## cubic K2SiF6 (space group Fm-3m)
DFT-HSE06 results
volume: 15.3 Å³ per atom
lab value: volume = 14.47 Å³/atom (diffraction)

## triclinic CoF7LiV (space group P-1, #2)
r²SCAN+U results
volume: 11.2 Å³ per atom

## orthorhombic CsMoSe2 (space group Cmmm, #65)
DFT-r2SCAN results
volume: 31.0 Å³ per atom

## monoclinic Be2CrF6 (space group C2/c, #15)
r²SCAN+rVV10 results
volume: 11.5 Å³ per atom

## BaLa2CuO5 (space group P4/mbm)
DFT-r2SCAN results
volume: 15.3 Å³ per atom

## monoclinic CrFeS3 (space group C2/m, #12)
DFT-r2SCAN results
volume: 18.5 Å³ per atom

## orthorhombic BeLi2O2 (space group Iba2, #45)
DFT-HSE06 results
volume: 7.6 Å³ per atom

## tetragonal Cd2InLiTe4 (space group I-42m, #121)
r²SCAN+rVV10 results
volume: 33.6 Å³ per atom

## tetragonal AuTe2Tl (space group P4/mbm, #127)
r²SCAN+rVV10 results
volume: 31.5 Å³ per atom

## NaPdPtZn3 (space group C2221)
DFT-r2SCAN results
volume: 18.4 Å³ per atom

## Li2VO2 (space group P-3m1)
DFT-r2SCAN results
volume: 8.6 Å³ per atom

## monoclinic ClCuHO (space group P2_1, #4)
r²SCAN+rVV10 results
volume: 13.3 Å³ per atom
lab value: ClCuHO (P21/c): volume = 12.85 Å³/atom (diffraction)

## ZrTaNi2P2 (space group Pmn21)
DFT-r2SCAN results
volume: 13.4 Å³ per atom

## Mn2IrPt2Cu3 (space group P4/mmm)
DFT-r2SCAN results
volume: 13.3 Å³ per atom

## SiO2 (space group C2)
DFT-PBE results
volume: 13.2 Å³ per atom
lab value: SiO2 (P3221): volume = 13.03 Å³/atom (diffraction)

## monoclinic Fe2NaO4 (space group P2_1/m, #11)
DFT-r2SCAN results
volume: 11.8 Å³ per atom

## Ruddlesden–Popper F4K2Ni
DFT-r2SCAN results
volume: 14.9 Å³ per atom
lab value: volume = 15.06 Å³/atom (diffraction)

## orthorhombic CuHf4Si2 (space group Cmmm, #65)
DFT-r2SCAN results
volume: 17.2 Å³ per atom

## LaTl (space group Cmcm), no spin
DFT-r2SCAN results
volume: 33.3 Å³ per atom
lab value: LaTl (Pm-3m): volume = 30.49 Å³/atom (diffraction)

## Sc4Rh7P6 (space group Im-3m)
DFT-PBE results
volume: 14.9 Å³ per atom

## cubic F2La (space group Fm-3m, #225)
DFT-PBE results
volume: 17.2 Å³ per atom

## BaFe2S3 (space group Amm2)
DFT-r2SCAN results
volume: 22.5 Å³ per atom
lab value: BaFe2S3 (Cmcm): volume = 21.70 Å³/atom (diffraction)

## tetragonal In2LiP3Zn (space group I-4m2, #119)
DFT-r2SCAN results
volume: 21.3 Å³ per atom

## orthorhombic Ba4FeO5 (space group Immm, #71)
r²SCAN+U results
volume: 19.1 Å³ per atom

## Be3P4O13 (space group P1)
DFT-r2SCAN results
volume: 12.1 Å³ per atom

## orthorhombic TeY (space group Cmcm, #63)
DFT-PBE results
volume: 33.8 Å³ per atom
lab value: TeY (Fm-3m): volume = 28.57 Å³/atom (diffraction)

## monoclinic Fe2O3 (space group Cm, #8)
DFT-r2SCAN results
volume: 10.9 Å³ per atom
lab value: Fe2O3 (R-3c): volume = 10.06 Å³/atom (diffraction)

## rhombohedral Ca2K3S8U3 (space group R-3m, #166)
DFT-r2SCAN results
volume: 26.1 Å³ per atom

## CsGaCl4 (space group I41/amd)
DFT-PBE results
volume: 42.0 Å³ per atom
lab value: CsGaCl4 (Pnma): volume = 32.73 Å³/atom (diffraction)

## tetragonal Al4IrNiRh2 (space group P4/mmm, #123)
DFT-r2SCAN results
volume: 13.0 Å³ per atom

## tetragonal As2Co2Th (space group P4/nmm, #129)
DFT-r2SCAN results
volume: 16.2 Å³ per atom

## cubic BaCrLaO6Ti (space group F-43m, #216)
r²SCAN+U results
volume: 12.2 Å³ per atom